Formula; Space group; Case; lab value; Theory; Remark; Result
PbSb2O6-type SrSb2O6; -; -1% uniaxial strain along [0001]; unstrained SrSb2O6 (P-31m): band gap = 5.0 eV (powder, optical); HSE06@PBE; -; calculated bandgap energy 4.68 eV
Co6HfGe4Si2; P-6m2; -; -; revTPSS; doubtful: it includes the strain energy of another functional's geometry; formation energy -0.52 eV/atom